When In4NiNd(112) surface in Cmcm is calculated with r²SCAN (remark: on (112), O next to In and Nd, H to Nd and Ni), the energy of H2O's fragments side by side in r2SCAN is -1.41 eV.
When CdNa(100) surface in Fd-3m is calculated with r²SCAN, the surface energy is 0.45 J/m2.
We ran r²SCAN+rVV10 on LuTe3 in Cmcm and found that its volume is 29.1 Å³/atom.
When MgSc2Ge2(110) surface in P4/mbm is calculated with r²SCAN, the work function is 3.51 eV.
When the point defect Pb_Bi in guanajuatite (Bi2Se3) is calculated with the study of a defect (r²SCAN+rVV10, against HSE06's band edges), the defect's formation energy in mid-gap, under the growth that favours it is 0.35 eV and the defect's formation energy in mid-gap on its cheapest site, under the growth that favours it is 0.35 eV.
When the point defect V_Zn^0 in Mo6Zn7O24 in P-1 is calculated with r²SCANh, the change of the net moment by a vacancy is 0.00 μB.
We ran r²SCAN on SnPtSi in R-3m and found that its bulk modulus is 87 GPa.
We ran r²SCAN on AuTi6Sb in Pm-3 and found that its formation energy is -0.41 eV/atom.
We ran r²SCAN+rVV10 on the (111) surface of Cs4Au in Cmmm and found that its work function is 1.91 eV.
We ran r²SCAN on L12 Pt3Cr and found that its volume is 14.8 Å³/atom. As measured, it has a volume of 14.52 Å³/atom (diffraction).
We ran HSE06, as a correction to r²SCAN+U+rVV10 on 2H-NiBaO3(10-10) surface and found that its ionisation energy by HSE06 is 5.22 eV and its electron affinity by HSE06 at the most stable face is 1.97 eV.
We ran HSE on SrGeO4H2 in I-42d and found that its theoretical least direct gap is 6.25 eV and its theoretical band gap with spin-orbit coupling is 6.16 eV.
We ran an optimally tuned hybrid (PBE-based, with a spin-orbit correction) on AgCuAl2Te4 in I-4 and found that its theoretical excess of the least direct gap over the band gap, by the optimally tuned hybrid is 0.00 eV.
We ran a calculation of effective masses (r²SCAN on HSE06's structure, without spin-orbit coupling) on SrB4O7 in Pmn21 and found that its distance from the electrons' edge to the other spin's is 0.00 eV, its electrons' distance to the next band at their edge is 0.44 eV, its holes' least distance to the next band, among the states near their edge is 0.00 eV, its hole mass in the lightest direction is 2.51 mₑ, its hole mass in the heaviest direction is 11.61 mₑ and its distance from the holes' edge to the other spin's is 0.00 eV.
We ran a hybrid's calculation of manganese's light (HSE06 ΔSCF on r²SCAN+U's structure, scaled to measurement) on CaHfB2O6 in R-3 and found that its energy of Mn²⁺'s emission is 2.348 eV.
When Hf5ZrC5 in Cm is calculated with r²SCAN, the formation energy is -1.03 eV/atom.